Computed values

crystal	system	method	E_vac − E_F [eV]	experiment
pyrite-type IrTe₂ (001) surface	6.5 Å film	vdW-DF-cx	4.65	IrTe2 (P-3m1): work function 5.3 eV (single crystal, (001) face, 298 K, photoemission secondary-electron edge)